Formula	Symmetry	Case	experiment	Theory	Remark	Result
tetragonal CaSmAlO4	I4mm	-	-	hybrid DFT (HSE06)	4f levels left out	calculated band-gap energy 4.84 eV
Zn2Al2S5	P21	-	-	full matrix elements in PBEsol, on HSE06's bands	-	electron mobility calculated with full electron–phonon matrix elements 240 cm² V⁻¹ s⁻¹
orthorhombic CuMgVO4	Cmcm	-	-	r2SCAN0	-	calculated lowest direct bandgap 3.97 eV; mass per unit volume 4.43 g/cm^3; E_compound − E_competing phases 73 meV per atom
Ba2CePtO6	Fm-3m	-	-	DFT (r2SCAN)	-	highest principal lattice thermal conductivity (LTC) at room temperature from an r2SCAN phonon BTE calculation 5.76 W/(m K)
chalcopyrite CuGaTe2	I-42d	temperature: 300	thermal conductivity = 7.4 W/(m K) (300 K)	hybrid DFT (HSE06)	-	maximum directional lattice thermal conductivity κ_lat at room temperature (BTE with HSE06 force constants) 10.27 W/(m K); orientation-averaged phonon thermal conductivity at room temperature excluding phonon-isotope scattering (BTE with the HSE06 hybrid functional) 10.10 W/(m K); four-phonon scattering rate normalized to the total rate for heat-carrying phonons at room temperature (BTE at the HSE06 level) 15.0 %; phonon mean free path at 50% cumulative lattice thermal conductivity at room temperature (BTE, HSE06) 159.3 nm; κL along a at room temperature (HSE06, BTE) 9.75 W/(m K); BTE-calculated LTC along the b axis at room temperature using HSE06 9.75 W/(m K)
monoclinic CaLaMgTaO6	P21	-	-	r2SCANh	-	total (electronic + ionic) dielectric constant 21.7
ferroelectric lithium tantalate	R3c	-	size of the birefringence = 0.002 (at 632.8 nm), refractive index = 2.18 (single crystal, at 633 nm, listed as n0)	HSE06, on the structure from r2SCAN, of the electrons alone, at long wavelengths	-	Δn (HSE06) 0.002; n_HSE06 2.082
monoclinic Ag2Nb4O11	Cc	-	-	DFT (r2SCAN)	-	bulk modulus B0 146 GPa